Simulation summary

Bi4Se4Br3Cl in #8 / PET-MAD-S 1.6+D3(BJ) (machine-learned potential) / volume 31.0 Å^3/atom
Ca4SiGeO8 in F222 / rigid-ion Morse (force field) / ΘD (elastic) 480.1 K
CaAg2In in #123 / PET-OMAD-S (machine-learned potential) / volume 21.4 Å^3/atom
ZrTiSi in P4/nmm / HSE06 (remark: doubtful: it includes the strain energy of another functional's geometry) / structural energy difference relative to the P-62m form 42.81 meV per atom
H5NCl2 in #44, at p = 2 GPa / LDA (remark: without LO-TO splitting) / highest optical phonon frequency at Γ 3088 1/cm
Na2PbGeS4 in #121 / r2SCAN / volume 24.2 Å^3/atom
NiAs-type TiS, under +1.5% shear between [11-20] and [1-100] / PET-OMat-S (machine-learned potential) / E_strained − E_unstrained 0.793 meV per atom / shear stress 1.159 GPa
Nb4TiMo in #164 / SG4 / volume 16.9 Å^3/atom
AgCuCdGeSe3S in #1 / PBEsol / VRH shear modulus G 19.95 GPa / modulus of elasticity (Hill average) 54.16 GPa / highest Γ-point phonon frequency of the simulation cell 335.6 1/cm / enthalpy of mixing ΔH_mix from the I-4 end members AgCuCdGeSe4 and AgCuCdGeS4 1.845 meV per atom / Poisson's ratio (Voigt–Reuss–Hill average) 0.357 / speed of sound (longitudinal, polycrystalline) 4.005 km s⁻¹
Sr2CdO3 in #44, +2.4% equibiaxial strain in (001), other strain components zero / SevenNet-l3i5 (machine-learned potential) / softest optical mode frequency at q = 0 (negative if unstable) 88.16 1/cm
GaPO4 in #82, uniaxially strained by +1.5% along [110] / PBEsol / volume 15.1 Å^3/atom [measured: unstrained GaPO4 (P3121): volume = 12.74 Å³/atom (293 K, diffraction)]
BaSrSe2O6 in #148, uniaxially strained by +1.5% along [1-100] / r2SCAN (remark: without LO-TO splitting) / highest optical phonon frequency at Γ 792 1/cm
In2GaAsSb2 in #115 / PBEsol / VRH shear modulus G 24.41 GPa / modulus of elasticity (Hill average) 62.85 GPa / single-crystal elastic constant C11 85.18 GPa / single-crystal elastic constant C12 24.46 GPa / single-crystal elastic constant C13 37.99 GPa / single-crystal elastic constant C33 72.18 GPa
Zr3GeO8 in #121, under +0.75% shear between [001] and [110] / PBEsol / softest optical mode frequency at q = 0 (negative if unstable) 135.3 1/cm / relative permittivity εr (electronic contribution, averaged over directions) 5.252 / directionally averaged long-wavelength refractive index 2.292
Li4PbSb2 in #166 / LDA / hole effective mass (harmonic mean over directions) 0.412 m_e
Ga3BP4 in #160, +2% [0001] uniaxial strain, lateral dimensions fixed / BEEF-vdW / calculated minimum vertical band gap 0.748 eV